We ran r2SCAN on MgAl10O16 (R3m) and found that its lattice thermal conductivity along the most conductive direction at 300 K (BTE, r2SCAN) is 26.04 W/m·K and its r2SCAN isotope effect P = (κ_pure − κ_nat)/κ_nat on the lattice thermal conductivity at 300 K is 0.3 %.
When Bi2GaAsTe6 (R3) (temperature: 300) is calculated with r2SCAN+rVV10, the lattice thermal conductivity along the most conductive direction at 300 K (BTE, r2SCAN) is 1.96 W/m·K, the lattice contribution to the thermal conductivity at 300 K (directional average, single isotope per element, r2SCAN + BTE) is 1.51 W/m·K, the four-phonon scattering fraction for heat-carrying modes at 300 K from the Boltzmann transport equation with r2SCAN is 8.3 %, the cutoff MFP giving half of the total lattice thermal conductivity at 300 K by the BTE with the r2SCAN meta-GGA is 39.7 nm, the phononic thermal conductivity κ_ph parallel to the crystallographic a axis at 300 K from the BTE at the r2SCAN level is 1.96 W/m·K and the lattice thermal conductivity along the b axis at 300 K (BTE, r2SCAN) is 1.96 W/m·K.
When ordered W0.5Mo0.5TeS (Pmc21) (temperature: 300) is calculated with r2SCAN+rVV10, the lattice thermal conductivity along the most conductive direction at 300 K (BTE, r2SCAN) is 40.34 W/m·K, the lattice contribution to the thermal conductivity at 300 K (directional average, single isotope per element, r2SCAN + BTE) is 26.60 W/m·K, the four-phonon scattering fraction for heat-carrying modes at 300 K from the Boltzmann transport equation with r2SCAN is 3.0 %, the cutoff MFP giving half of the total lattice thermal conductivity at 300 K by the BTE with the r2SCAN meta-GGA is 149.1 nm, the phononic thermal conductivity κ_ph parallel to the crystallographic a axis at 300 K from the BTE at the r2SCAN level is 40.34 W/m·K and the lattice thermal conductivity along the b axis at 300 K (BTE, r2SCAN) is 30.55 W/m·K.
As measured, MoSe2 (P63/mmc) has a thermal conductivity of 35 W/(m K) (in the basal plane, 295 K, time-domain thermoreflectance). We ran r2SCAN+D4 on 2H-molybdenum diselenide (P63/mmc) (temperature: 300) and found that its lattice thermal conductivity along the most conductive direction at 300 K (BTE, r2SCAN) is 51.16 W/m·K, its lattice contribution to the thermal conductivity at 300 K (directional average, single isotope per element, r2SCAN + BTE) is 37.60 W/m·K, its four-phonon scattering fraction for heat-carrying modes at 300 K from the Boltzmann transport equation with r2SCAN is 4.2 %, its cutoff MFP giving half of the total lattice thermal conductivity at 300 K by the BTE with the r2SCAN meta-GGA is 143.9 nm, its phononic thermal conductivity κ_ph parallel to the crystallographic a axis at 300 K from the BTE at the r2SCAN level is 51.16 W/m·K and its lattice thermal conductivity along the b axis at 300 K (BTE, r2SCAN) is 51.16 W/m·K.
As measured, GaS (P63/mmc) has a thermal conductivity of 10 W/(m K) (single crystal, in the basal plane, 295 K, steady-state heat flow). We ran r2SCAN on gallium(II) sulfide (P2/m) (temperature: 300) and found that its lattice thermal conductivity along the most conductive direction at 300 K (BTE, r2SCAN) is 17.03 W/m·K, its lattice contribution to the thermal conductivity at 300 K (directional average, single isotope per element, r2SCAN + BTE) is 10.35 W/m·K, its four-phonon scattering fraction for heat-carrying modes at 300 K from the Boltzmann transport equation with r2SCAN is 6.9 %, its cutoff MFP giving half of the total lattice thermal conductivity at 300 K by the BTE with the r2SCAN meta-GGA is 90.9 nm, its phononic thermal conductivity κ_ph parallel to the crystallographic a axis at 300 K from the BTE at the r2SCAN level is 8.21 W/m·K and its lattice thermal conductivity along the b axis at 300 K (BTE, r2SCAN) is 17.03 W/m·K.
When Sr2CaNb4O8Te (P21/m) (temperature: 300) is calculated with r2SCAN, the lattice thermal conductivity along the most conductive direction at 300 K (BTE, r2SCAN) is 10.41 W/m·K, the lattice contribution to the thermal conductivity at 300 K (directional average, single isotope per element, r2SCAN + BTE) is 7.58 W/m·K, the four-phonon scattering fraction for heat-carrying modes at 300 K from the Boltzmann transport equation with r2SCAN is 5.2 %, the cutoff MFP giving half of the total lattice thermal conductivity at 300 K by the BTE with the r2SCAN meta-GGA is 18.1 nm, the phononic thermal conductivity κ_ph parallel to the crystallographic a axis at 300 K from the BTE at the r2SCAN level is 10.20 W/m·K and the lattice thermal conductivity along the b axis at 300 K (BTE, r2SCAN) is 10.41 W/m·K.
We ran r2SCAN+rVV10 on CuCdAuSiTe4 (I-4) (temperature: 300) and found that its lattice thermal conductivity along the most conductive direction at 300 K (BTE, r2SCAN) is 0.54 W/m·K, its lattice contribution to the thermal conductivity at 300 K (directional average, single isotope per element, r2SCAN + BTE) is 0.49 W/m·K, its four-phonon scattering fraction for heat-carrying modes at 300 K from the Boltzmann transport equation with r2SCAN is 30.0 %, its cutoff MFP giving half of the total lattice thermal conductivity at 300 K by the BTE with the r2SCAN meta-GGA is 4.6 nm, its phononic thermal conductivity κ_ph parallel to the crystallographic a axis at 300 K from the BTE at the r2SCAN level is 0.54 W/m·K and its lattice thermal conductivity along the b axis at 300 K (BTE, r2SCAN) is 0.54 W/m·K.
We ran r2SCAN+rVV10 on Ba4Bi2Te (I-42d) (temperature: 300) and found that its lattice thermal conductivity along the most conductive direction at 300 K (BTE, r2SCAN) is 1.04 W/m·K, its lattice contribution to the thermal conductivity at 300 K (directional average, single isotope per element, r2SCAN + BTE) is 1.00 W/m·K, its four-phonon scattering fraction for heat-carrying modes at 300 K from the Boltzmann transport equation with r2SCAN is 11.7 %, its cutoff MFP giving half of the total lattice thermal conductivity at 300 K by the BTE with the r2SCAN meta-GGA is 11.7 nm, its phononic thermal conductivity κ_ph parallel to the crystallographic a axis at 300 K from the BTE at the r2SCAN level is 0.98 W/m·K and its lattice thermal conductivity along the b axis at 300 K (BTE, r2SCAN) is 0.98 W/m·K.
When RbMo2O4 (P1) (temperature: 300) is calculated with r2SCAN, the lattice thermal conductivity along the most conductive direction at 300 K (BTE, r2SCAN) is 6.96 W/m·K, the lattice contribution to the thermal conductivity at 300 K (directional average, single isotope per element, r2SCAN + BTE) is 5.33 W/m·K, the four-phonon scattering fraction for heat-carrying modes at 300 K from the Boltzmann transport equation with r2SCAN is 6.4 %, the cutoff MFP giving half of the total lattice thermal conductivity at 300 K by the BTE with the r2SCAN meta-GGA is 14.3 nm, the phononic thermal conductivity κ_ph parallel to the crystallographic a axis at 300 K from the BTE at the r2SCAN level is 6.94 W/m·K and the lattice thermal conductivity along the b axis at 300 K (BTE, r2SCAN) is 6.51 W/m·K.
When ordered Ga0.5Al0.5N (P3m1) (temperature: 300) is calculated with r2SCAN, the lattice thermal conductivity along the most conductive direction at 300 K (BTE, r2SCAN) is 212.97 W/m·K, the lattice contribution to the thermal conductivity at 300 K (directional average, single isotope per element, r2SCAN + BTE) is 200.30 W/m·K, the four-phonon scattering fraction for heat-carrying modes at 300 K from the Boltzmann transport equation with r2SCAN is 3.0 %, the cutoff MFP giving half of the total lattice thermal conductivity at 300 K by the BTE with the r2SCAN meta-GGA is 527.5 nm, the phononic thermal conductivity κ_ph parallel to the crystallographic a axis at 300 K from the BTE at the r2SCAN level is 212.97 W/m·K and the lattice thermal conductivity along the b axis at 300 K (BTE, r2SCAN) is 212.97 W/m·K.
We ran r2SCAN on AgGaGeSiP4 (I-4) (temperature: 300, grain: 50) and found that its lattice thermal conductivity along the most conductive direction at 300 K (BTE, r2SCAN) is 18.91 W/m·K, its lattice contribution to the thermal conductivity at 300 K (directional average, single isotope per element, r2SCAN + BTE) is 18.48 W/m·K, its four-phonon scattering fraction for heat-carrying modes at 300 K from the Boltzmann transport equation with r2SCAN is 8.4 %, its cutoff MFP giving half of the total lattice thermal conductivity at 300 K by the BTE with the r2SCAN meta-GGA is 396.0 nm, its phononic thermal conductivity κ_ph parallel to the crystallographic a axis at 300 K from the BTE at the r2SCAN level is 18.91 W/m·K and its lattice thermal conductivity along the b axis at 300 K (BTE, r2SCAN) is 18.91 W/m·K.
We ran r2SCAN on HfSnO4 (P21212) and found that its lattice thermal conductivity along the most conductive direction at 300 K (BTE, r2SCAN) is 15.26 W/m·K.
We ran r2SCAN on minium (red lead) and found that its lattice thermal conductivity along the most conductive direction at 300 K (BTE, r2SCAN) is 2.18 W/m·K.
We ran r2SCAN on CaRu2H6 (Pnma) (temperature: 300) and found that its lattice thermal conductivity along the most conductive direction at 300 K (BTE, r2SCAN) is 5.18 W/m·K, its lattice contribution to the thermal conductivity at 300 K (directional average, single isotope per element, r2SCAN + BTE) is 4.58 W/m·K, its four-phonon scattering fraction for heat-carrying modes at 300 K from the Boltzmann transport equation with r2SCAN is 19.0 %, its cutoff MFP giving half of the total lattice thermal conductivity at 300 K by the BTE with the r2SCAN meta-GGA is 29.5 nm, its phononic thermal conductivity κ_ph parallel to the crystallographic a axis at 300 K from the BTE at the r2SCAN level is 4.13 W/m·K and its lattice thermal conductivity along the b axis at 300 K (BTE, r2SCAN) is 3.97 W/m·K.
When CuIn3P2Te2 (P-4m2) is calculated with r2SCAN+rVV10, the lattice thermal conductivity along the most conductive direction at 300 K (BTE, r2SCAN) is 12.46 W/m·K.
We ran r2SCAN on AlSCl (P213) (temperature: 300) and found that its lattice thermal conductivity along the most conductive direction at 300 K (BTE, r2SCAN) is 0.54 W/m·K, its lattice contribution to the thermal conductivity at 300 K (directional average, single isotope per element, r2SCAN + BTE) is 0.54 W/m·K, its four-phonon scattering fraction for heat-carrying modes at 300 K from the Boltzmann transport equation with r2SCAN is 16.0 %, its cutoff MFP giving half of the total lattice thermal conductivity at 300 K by the BTE with the r2SCAN meta-GGA is 14.0 nm, its phononic thermal conductivity κ_ph parallel to the crystallographic a axis at 300 K from the BTE at the r2SCAN level is 0.54 W/m·K and its lattice thermal conductivity along the b axis at 300 K (BTE, r2SCAN) is 0.54 W/m·K.